First-principles data

Compound & Space group & Case & Functional & Result & observed \\
\hline
W2GeSi3 & P4/mmm & - & DFT-PBEsol & bulk resistivity at room temperature 13.7 μΩ·cm & - \\
α-NbPd3 & - & (110) biaxial strain, ε = -1% & r²SCAN+SOC & mean atomic volume 15.1 Å^3/atom & unstrained NbPd3 (I4/mmm): volume 14.90 Å³/atom (diffraction) \\
HgP2 & Pna21 & +1.5% strain applied along the [001] axis & DFT-PBEsol & mean atomic volume 22.7 Å^3/atom & - \\
MgYLa2O & P4/mmm & - & HSEsol & calculated band gap 0.00 eV & - \\